Ir-Rh-In compound IrRhIn₂ (space group Fm3̄m, cubic), (110) slab, thickness t = 4.5 Å; r2SCAN (remark: doubtful); density of states within about 0.2 eV of the Fermi energy 0.738 states/eV per atom
V₃B₂ (vanadium boride) (space group Cmcm, orthorhombic); PBEsol; V/N 10 Å^3/atom [measured: V3B2 (P4/mbm): volume 10.02 Å³/atom (diffraction)]